DFT results

When Cs2Hg6S7 (P42nm) is calculated with vdW-DF2, the ΔEf is -0.35 eV per atom.
We ran vdW-DF3-opt2 on Ca2CuO3 (Immm) (remark: in its own antiferromagnetic order) and found that its magnetic moment per atom is 0.00 μB per atom.
Experiment gives SrTa2O6 (Pnma) a = 11.013, b = 7.632, c = 5.621 Å (diffraction, on the paper's own axes). When SrTa2O6 (Pnma) is calculated with RPBE, the unit-cell edge length a is 11.260 Å, the length of lattice vector b is 7.760 Å and the unit-cell parameter c is 5.735 Å.
When half-Heusler TiNiSn (on the r2SCAN structure) is calculated with RPA (remark: from hcp Ti and white Sn), the ΔEf is -0.59 eV per atom.
When half-Heusler TiCoSb is calculated with AM05, the magnetic moment per atom is 0.00 μB per atom.
In the lab, BaSnO3 (Pm-3m) shows a refractive index of 2.35 (single crystal, at 355 nm, melt-grown, ellipsometry). We ran r2SCAN0 on cubic BaSnO3 (Pm-3m) (remark: of the electrons alone, at long wavelengths) and found that its optical index n is 1.96 and its linear birefringence is 0.000.
We ran r2SCAN0 on orthorhombic NdGaO3 and found that its top Γ-point phonon frequency ν_max with the long-range dipole-dipole (LO-TO) correction is 736 cm⁻¹.
When C15 CaAl2 (Fd-3m) is calculated with HSEsol, the single-crystal elastic constant C33 is 123 GPa, the single-crystal elastic constant C44 is 44.1 GPa and the single-crystal elastic constant C66 is 44.1 GPa.
We ran HSEsol on CeWO4Cl (Pc) (remark: in its own antiferromagnetic order) and found that its magnetic moment per atom is 0.00 μB per atom.
We ran revPBE on Sc3CrO6 (R-3) (remark: without LO-TO splitting) and found that its top zone-centre optical mode is 647 cm⁻¹.
As measured, CrAs (Pnma) has a volume of 15.57 Å³/atom (diffraction). When MnP-type CrAs is calculated with MS2, the mean atomic volume is 16.2 Å3/atom.
When omeiite (OsAs2) (Pnnm) is calculated with HSE06, corrected for spin-orbit coupling, the ΔEf is -0.36 eV per atom.
Measurements on TiOCl (Pmmn) find a formation enthalpy of -184.2 kcal/mol (298 K). We ran revPBE on TiOCl (Pmmn) (remark: it relaxed far from the starting structure) and found that its ΔEf is -2.21 eV per atom.
As measured, TeI4 (I41/amd) has a = 16.12, c = 11.2 Å (tetragonal, X-ray diffraction). When epsilon-TeI4 is calculated with DFT-r2SCAN, the unit-cell edge length a is 17.383 Å and the unit-cell parameter c is 12.085 Å.
Measurements on ZnAs2 (P21/c) find a band gap of 1.05 eV (monoclinic, exciton optical spectroscopy). When monoclinic ZnAs2 is calculated with optB88-vdW, the computed band gap is 0.20 eV.
Experimentally, Cr3Si (Pm-3n) has a shear modulus of 137 GPa, a Young's modulus of 342 GPa (single crystal, Voigt-Reuss mean of ultrasonic elastic constants), a Poisson's ratio of 0.286, a C11 of 416 GPa and a C12 of 98.7 GPa. When Cr3Si (Pm-3n) is calculated with DFT-r2SCAN, the rigidity modulus μ of the isotropic aggregate is 160 GPa, the polycrystalline Young's modulus E is 352 GPa, the isotropic Poisson's ratio is 0.0999, the single-crystal elastic constant C11 is 384 GPa, the single-crystal elastic constant C12 is 28.0 GPa and the single-crystal elastic constant C13 is 28.0 GPa.